Calculated properties

We ran MACE-MPA-0 (machine-learned potential) on InAlO3 in Cc and found that its V/N is 15.5 Å³ per atom.
When the PtZnGa8(0 1 0) surface in C222, No. 21 (17.3 Å thick) is calculated with PBE, the electron work function is 4.02 eV.
We ran PBE+D3(BJ) on a sheet of ScSbSe2Te in R3m (2 layers) and found that its energy of cleavage is 0.56 J m-2.
When Si_{Zr}^{×} in zircon-type ZrSiO4 (36-atom host supercell) is calculated with PBE, the computed width of the largest electronic gap close to E_F is 3.599 eV and the computed electronic gap between occupied and empty levels is 3.599 eV. When undoped ZrSiO4 (I41/amd) is measured, the band gap is 7.1 eV (estimate from synchrotron-excited luminescence spectra).
When v_{Si}^{×} in fluorite-type cobalt disilicide (24-atom supercell, Co-rich conditions) is calculated with LDA, the E_form is 2.00 eV.
When a neutral S-on-Sn antisite (site 2 of 2) in Sn2PtSSe5 in P3m1 (36-atom cell, from the pure elements) is calculated with LDA (remark: doubtful: it includes the strain energy of another functional's geometry), the E_form is 1.91 eV.
We ran SevenNet-l3i5 (machine-learned potential) on Al5GaN6 in P31m, No. 157 and found that its B_0 is 192 GPa.
We ran r2SCAN+SOC on Ga substituting for Si (next to 1 Mo, 5 Pt and 2 Si) in MoPt2Si3 in Pmc21 (1 in 12) and found that its average DOS within approximately ±0.4 eV of the Fermi level is 0.187 states/eV per atom.
We ran PBEsol on a (110)-cut slab of HfCo (≈9-Å-thick layer) and found that its electron work function is 4.03 eV.
We ran PBE on B substituting for Si (site 3 of 4) in SiO2 in P1 (1 in 16) and found that its computed width of the largest electronic gap close to E_F is 5.223 eV and its computed electronic gap between occupied and empty levels is 0.326 eV. As measured, undoped SiO2 (phase not stated) has a band gap of 9.0 eV (300 K).
We ran HSE06@PBE on Ag_{Sr} in SrCdF4 in R-3m, No. 166 (1-in-4 replacement) (remark: doubtful) and found that its computed width of the largest electronic gap close to E_F is 2.612 eV.
When a (10-10)-cut slab of Sc2Al (around 13 angstroms thick, outermost scandium swapped out for lithium) is calculated with PBEsol, the average DOS within approximately ±0.2 eV of the Fermi level is 1.142 states/eV per atom.
When Ge5SiAsP5 in Cm is calculated with PBE+D3(BJ) (remark: doubtful), the m_e* is 0.35 m0.
We ran PBE on the Fe4Ni(1 1 0) surface in I4/m, No. 87 (9.0 Å thick) and found that its γ_surf is 2.61 J m-2.
When Rb4HCl3 in P4/mmm, No. 123 is calculated with PBEsol, the B_0 is 16 GPa.
When SnGe2S3Se3 in P31m, No. 157 is calculated with PBE+D3(BJ) (remark: doubtful: the gap is so narrow that the bands may be inverted), the direction-averaged hole mass m_h (harmonic mean) is 0.533 m0.